First-principles data

1. Pt2CdZn (space group P4/mmm): r²SCAN mean atomic volume 15.6 Å³/atom; vs measured: volume = 15.22 Å³/atom (diffraction)
2. TiSiTe4 (space group Cmc21): r²SCAN+rVV10 D_calc 5.86 g/cm^3, E_hull (compound itself excluded from the hull) 46 meV atom⁻¹, cohesive energy 3.68 eV atom⁻¹
3. InTeI (space group Pmn21): HSE06 computed smallest direct gap 2.31 eV
4. Cs2Zn3Sn2S8 (space group C2): r²SCAN mean atomic volume 25.2 Å³/atom
5. Ti8Nb3SbO26 (space group P2/m): r²SCAN+U E_form -3.01 eV atom⁻¹
6. half-Heusler MnPdTe, compare: mixture: BEEF-vdW against the same mixture relaxed again reaction energy for formation from competing phases with the BEEF-vdW functional 95 meV atom⁻¹
7. MoSi2N4 (space group R3m): the study of doping limits (r²SCAN+rVV10, against HSE06's band edges) n-type doping limit below the conduction band minimum -0.89 eV, p-type pinning energy relative to the VBM -1.68 eV, max(n-type doping limit below CBM, p-type doping limit above VBM) -0.89 eV
8. Ti4Pd20AgAu11In4 (space group P2/m): r²SCAN net spin moment 0.00 Bohr magnetons per atom
9. Ca2CdS3 (space group P-3m1): r²SCAN+rVV10 ionisation energy of a hydrogen-like donor 60.6 meV, orbit radius of a donor electron in the hydrogenic model 8.5 Å, static dielectric constant for point-charge screening 14.0
10. Ta2O5 (space group C2/m), (1 1 0) surface plane: r²SCAN (remark: perhaps lowered by a distortion) surface energy per unit area 0.70 J/m2
11. Ta2WSi (space group P4_2/nbc): r²SCAN E_form -0.38 eV atom⁻¹
12. Th3Co (space group Pnma): r²SCAN mean atomic volume 27.0 Å³/atom